Simulation summary

Calculations on anti-K2NiF4-type Ca4Bi2O (under uniaxial strain of +3% in the [001] direction) with MACE-MPA-0+D3(BJ) (machine-learned potential) yield an energy relative to the unstrained cell of 4.881 meV/atom and a uniaxial stress, positive in tension of 1.941 GPa.
With r2SCAN+rVV10, we obtain for ZrTiC2 (C2/m) a volume of 11.6 Å³/atom.
With PET-OMat-S (machine-learned potential), we obtain for monoclinic GaAl2N3 (Cm) (Cm chemical order, 39% hetero-pairs) a volume of 11.0 Å³/atom.
Calculations on rhombohedral ordered KCl0.5Br0.5 (R-3m) (biaxially strained by +1.5% in the (0001) plane) with DFT (PBEsol) yield a strain normal to the (0001) plane of -1.666 %.
With DFT (PBEsol), we obtain for wurtzite CdS (P63mc) (+2.4% biaxial strain in the (11-20) plane, other dimensions held) (remark: doubtful) a mean electronic relative permittivity of 6.392 and a long-wavelength refractive index (mean over directions) of 2.528. In the lab, unstrained CdS (P63mc) shows an electronic permittivity of 5.26 and a refractive index of 2.44 (single crystal, at 633 nm, light polarisation listed as parallel, [100] acoustic wave).
Calculations on tetragonal Sn2FeNbO6 (P4/mmm) (external pressure of 3 GPa) with WC yield a net moment of 0.33 μB/atom.
With MACE-MPA-0 (machine-learned potential), we obtain for a two-dimensional (2D) nanosheet of WS2 (remark: without LO-TO splitting) a top optical phonon of 421 cm-1.
Calculations on monoclinic Co2PtNi (C2/m) (biaxially strained by +3.6% in the (001) plane) with DFT (PBE) yield a density of states within about 0.2 eV of the Fermi level of 1.165 states/eV per atom, a mean Fermi velocity of 2.952 10⁵ m/s, a spin polarisation near the Fermi level of -67.36 % and a largest spin moment on one atom of 1.869 μB.
With DFT (PBEsol), we obtain for rhombohedral ordered In0.5Al0.5Sb (R3m) a volume of 31.9 Å³/atom.
Calculations on AgInO2 (Pmma) with DFT-LDA yield a volume of 14.6 Å³/atom. Experimentally, AgInO2 (R-3m) has a volume of 14.63 Å³/atom (diffraction).
Calculations on trigonal TiMo2WS8 (P3m1) with PBE+D3(BJ) yield a volume of 17.5 Å³/atom.
Calculations on tetragonal TaO2F (P4/mmm) (-3.6% uniaxial deformation along [001], cell otherwise fixed) with DFT (PBE) yield a calculated smallest direct gap of 2.445 eV. In experiments on unstrained TaO2F (Pm-3m), the optical gap is 4.1 eV (powder, diffuse reflectance).
Calculations on monoclinic SnGe2O6 (C2) (biaxially strained by +1% in the (010) plane) with DFT (PBEsol) (remark: doubtful) yield a shortest distance from O to its first shell of neighbours of 1.762 Å.
Calculations on LuAlP2 (P3m1) with DFT (PBEsol) yield an energy of formation of -0.68 eV/atom.
Calculations on Ni3Ru4 (C2/m) with r2SCAN+rVV10 yield a density of states within about 0.2 eV of the Fermi level of 1.064 states/eV per atom.
With DFT-LDA, we obtain for rhombohedral KBiO2 (R-3m) an energy of formation of -1.54 eV/atom.
Calculations on orthorhombic Ti2PtPdSi2 (Pmn21) (+2.4% uniaxial deformation along [001], cell otherwise fixed) with r2SCAN meta-GGA yield a calculated band gap of 0.00 eV.
Calculations on orthorhombic W3Al (Immm) (under uniaxial strain of +3.6% in the [001] direction) with EAM (force field) yield a volume of 16.8 Å³/atom.
Calculations on tetragonal Na6Cr2O8BrCl (P4mm) (keeping the Ag6Cr2O8BrCl lattice) with DFT-LDA yield a mean distance to the nearest neighbour of 1.993 Å and a mean distance from the Na site to its 6 nearest neighbours of 2.482 Å.
Calculations on trigonal Cd4SSe2Te (P3m1) (biaxially strained by +1.5% in the (0001) plane) with r2SCAN meta-GGA yield a lattice constant a of 4.436 Å, a lattice constant c of 14.09 Å, a density of 5.307 g/cm³, a mean distance to the nearest neighbour of 2.653 Å, a shortest distance from Se to its first shell of neighbours of 2.670 Å and a longest distance from Se to its first shell of neighbours of 2.686 Å.
With DFT (PBEsol), we obtain for Ru4N (Pm-3m) a density of 11.34 g/cm³, a mean distance to the nearest neighbour of 2.135 Å, a lattice constant a of 3.943 Å and a mean distance from the Ru site to its first shell of neighbours of 2.516 Å.
Calculations on CaWO3 (Pm-3m) (at 6 GPa) with rSCAN yield a calculated band gap of 0.00 eV.
With MACE-MPA-0+D3(BJ) (machine-learned potential), we obtain for Mg2TiGeO6 (R3) (+2.4% biaxial strain in the (0001) plane) an energy relative to the unstrained cell of 14.35 meV/atom and a mean in-plane stress, positive in tension of 9.246 GPa.
With DFT (PBE), we obtain for hexagonal CdTe (P63/mmc) a density of 6.834 g/cm³, a mean distance to the nearest neighbour of 3.078 Å, a lattice constant a of 4.339 Å, a lattice constant c of 7.155 Å and a mean distance from the Cd site to its 8 nearest neighbours of 3.203 Å. When CdTe (zincblende, F-43m) is measured, the density is 5.8 g/cm³ (300 K).